Q: What does DFT-PBEsol give for the (10-11) surface of Gd2O2Se in P-3m1 (12.0 Å film)?
A: The net magnetization is 2.80 μB/atom.

Q: What does DFT (LDA) give for a (001)-oriented TiNbN₂ surface in I4₁/amd, No. 141 (4.3 Å thick layer)?
A: The electron work function is 3.01 eV.

Q: What does DFT-PBE give for Ag substituting for Cu in CuO in P42/mmc (6.25% Ag) (remark: doubtful: the average over energy may be far from the value at the Fermi level itself, and can even change the other way)?
A: The density of electronic states g(E) within roughly 0.4 eV on either side of the Fermi level is 0.571 states/eV per atom.

Q: What does B3LYP give for hafnium-site lanthanum in Na₂ZnHfO₄ in C2/m, No. 12 (16.7% La substitution) (remark: doubtful)?
A: The M_tot per cell is 0.500 μ_B and the largest atomic spin magnetic moment is 0.056 μ_B.

Q: What does DFT (LDA) give for a (100)-oriented monoclinic tungsten diphosphide surface (14.9 Å thick layer) (remark: doubtful: it includes the strain energy of another functional's geometry)?
A: The surface formation energy is 1.91 J m-2.

Task: estimate the PET-OMat-S+D3(BJ) (machine-learned potential) result for In₃Ga₂As₃Sb₂ in R3m, No. 160.
Answer: elastic constant C44 21.76 GPa, Poisson's ratio νH in the Hill approximation 0.294, empirical Vickers hardness estimate 3.646 GPa, vL (polycrystal) 3.877 km s⁻¹, vt (polycrystal) 2.094 km s⁻¹ and Debye temperature derived from elastic moduli 227.2 K

Task: estimate the PET-OMat-S (machine-learned potential) result for BaMg2PbSb in Pmm2.
Answer: Debye temperature derived from elastic moduli 177.6 K

Task: estimate the rev-vdW-DF2 result for a (100)-oriented IrAgSi₂ surface in Pmn2₁, No. 31 (5.4 Å thick layer) (remark: doubtful: it includes the strain energy of another functional's geometry).
Answer: surface formation energy 1.56 J m-2

Q: What does DFT-PBEsol give for a neutral germanium interstitial in PbGe₇ in P3m1, No. 156 (supercell of 32 atoms, under germanium-rich conditions) (remark: doubtful: it includes the strain energy of another functional's geometry)?
A: The defect formation enthalpy ΔHf is 0.61 eV.

Task: estimate the PBE+D4 result for the (111) facet of gold (Au) in Fm-3m, No. 225 (9.5 Å thick layer).
Answer: electron work function 5.23 eV
In the lab, it shows a work function of 5.3 eV (single crystal, (111) face).

Task: estimate the PW91 result for a (11-20)-oriented InGa₂PAs₂ surface in P3m1, No. 156 (4.0 Å thick layer).
Answer: electron affinity 3.66 eV

Task: estimate the RPBE result for a (001)-oriented WMo₆ surface in C2/m, No. 12 (10.4 Å thick layer) (remark: doubtful: it includes the strain energy of another functional's geometry).
Answer: surface formation energy 3.08 J m-2

Task: estimate the DFT-PBEsol result for the (001) surface of RuRh in C2/m (12.3 Å film).
Answer: surface formation energy 2.98 J m-2

Task: estimate the DFT-HSE06 result for magnesium tin nitride (MgSnN₂) in R3m, No. 160.
Answer: calculated energy band gap 0.71 eV
Measurements on MgSnN2 (alloy, Fm-3m) find a band gap of 2.3 eV.

Task: estimate the DFT-r2SCAN result for a 2D form of vanadium disulfide (VS₂) in R-3m, No. 166 (1L nanosheet).
Answer: density of electronic states g(E) within roughly 0.2 eV on either side of the Fermi level 0.750 states/eV per atom

Q: What does PET-MAD-S 1.6 (machine-learned potential) give for Zn4SeO3 in P-43m?
A: The enthalpy of mixing ΔH_mix from the F-43m end members ZnSe and ZnO is 151.7 meV per atom.